compound; space group; case; functional; remark; result; experiment
Nb8Mn3Fe5; Pm-3m, No. 221; -; mBEEF; -; magnetization M 0.37 μB/atom; -
ScTiAs2; C2/m; -; PBEsol; -; volume per atom 18.4 A^3/atom; -
GeSb4S7; P-3m1, No. 164; Ge_i^0 defect, 36-atom supercell, referenced to the pure elements; rev-vdW-DF2; -; formation energy E_f 1.63 eV; -
ordered In0.75Al0.25P0.875Sb0.125; R3m, No. 160; V_In^0 defect (site 6 of 6), 48 atoms per supercell; SCAN+rVV10; doubtful: the moment doesn't fit the electron count, so bands are partly filled on this k-mesh; "total magnetization of the cell 1.75 Bohr magnetons; largest local magnetic moment (spin contribution) 0.330 Bohr magnetons"; -
La4RhO7; C2/m, No. 12; H_i^0 defect, 36 atoms per supercell; r2SCAN; -; density of states within about 0.4 eV of the Fermi energy 0.177 states/eV per atom; -
ordered In0.25Ga0.75N; I-42m, No. 121; (100) surface, 4.6 Å slab; HSE06; -; computed energy gap 1.35 eV; In0.25Ga0.75N (alloy, P63mc): band gap = 2.55 eV (film, 105 nm, 295 K, optical transmission)
D019 MoIr3; -; -; PBEsol; -; density of states within about 0.4 eV of the Fermi energy 0.620 states/eV per atom; -
BaMnRhP2; I-4m2, No. 119; (100) surface, 5.9 Å slab; HISS; -; magnetization M 0.68 μB/atom; -
Bi2S2Se; -; Bi_S^0 defect in a sheet, 35 atoms per supercell; HSE06; doubtful; electron affinity (EA) 6.17 eV; -
Y6InTe5; C2/m, No. 12; V_Te^0 defect (site 1 of 3), 36-atom supercell, referenced to the pure elements; r²SCAN+SOC; doubtful: it includes the strain energy of another functional's geometry; formation energy E_f 4.05 eV; -
In3S4; C2/m; -; r²SCAN+D3(BJ); -; density of states within about 0.4 eV of the Fermi energy 0.167 states/eV per atom; -
Ba2MgBiO6; Fm-3m, No. 225; Ca_Mg defect, 1-in-4 replacement; MACE-MPA-0 (machine-learned potential); -; substitutional energy -0.45 eV; -
LaZrNi2Ge2; P-3m1; (11-20) surface, 6.3 Å film; PBEsol; -; density of states within about 0.2 eV of the Fermi energy 0.966 states/eV per atom; -
In2AlSb3; Imm2, No. 44; (010) surface, 13.6 Å slab; r2SCAN; -; surface energy 0.46 J/m^2; -
WZ InAs; -; -; r2SCAN; -; bulk elastic modulus 58 GPa; InAs (zincblende, F-43m): bulk modulus = 57.9 GPa
Pd2In3; P-3m1; (11-20) surface, 6.8 Å film; SCAN+rVV10; doubtful; density of states within about 0.2 eV of the Fermi energy 0.377 states/eV per atom; -